crystal	symmetry	case	measured	method	remark	electron work function [eV]
trigonal Te (0001) surface	-	film 9.9 angstroms in thickness	Te (hexagonal, P3121): work function 4.95 eV	rSCAN	-	4.7
V₂MoRu (110) surface	Fm3̄m	film 4.2 angstroms in thickness	-	PBEsol	-	4.6
3R graphite (C)	-	isolated sheet, 4 monolayers	C (P63/mmc): work function 4.8 eV (film, 7 layers, Kelvin probe force microscopy in ultra-high vacuum)	rev-vdW-DF2	doubtful	4.5
In	I4/mmm	(110) surface, 4.9 Å film	In (tetragonal, I4/mmm): work function 4.12 eV	LDA	-	4.1
VFe	Pm-3m	(110) surface, 16.1 Å film	-	r2SCAN+rVV10	doubtful	4.5
Ta₃As₂P (010) surface	Imm2	film 10.2 angstroms in thickness	-	PBEsol	-	4.8
NaCl-type SnAs (001) surface	-	film 14.3 angstroms in thickness	-	RPBE+D3	-	4.0
WMo₂ (0001) surface	P3̄m1	film 13.6 angstroms in thickness	-	LDA	-	4.3
Ti₃CN₂ (100) surface	C2/m	film 13.5 angstroms in thickness	-	r2SCAN	-	3.5
L12 Fe₃Ni (111) surface	-	film 4.1 angstroms in thickness	-	PBEsol	-	5.0
TaNbS₂Se₂	-	neutral tantalum vacancy defect in a sheet, cell size N_atoms = 36	-	PBE	-	5.1
PtSe₂	-	bismuth incorporated on the platinum sublattice in a sheet, 25% Bi substitution	-	PBEsol	-	5.0